We ran r2SCAN+D4 on MgZnO2 in P3m1 and found that its calculated smallest valence-to-conduction band gap at the same k-point is 2.086 eV. Measurements on MgZnO2 (alloy, P63mc) find a band gap of 4.5 eV (film).
We ran HSEsol on Y₂PbSnO₆ in #148 (using the La₂PbSnO₆ cell parameters) and found that its calculated smallest valence-to-conduction band gap at the same k-point is 4.031 eV.